{"formula": "walstromite (Ca2BaSi3O9)", "xc": "r²SCAN", "atomic volume [Å³ per atom]": 13.3, "measured": "volume = 13.27 Å³/atom (diffraction)"}
{"formula": "CsBe4(BO3)3", "sg": "Pnma", "xc": "r²SCAN", "atomic volume [Å³ per atom]": 10.7}
{"formula": "scheelite-type praseodymium arsenate", "xc": "r²SCAN", "atomic volume [Å³ per atom]": 13.0}
{"formula": "ZrHf3O8", "sg": "I-42m", "xc": "HSEsol", "atomic volume [Å³ per atom]": 10.8}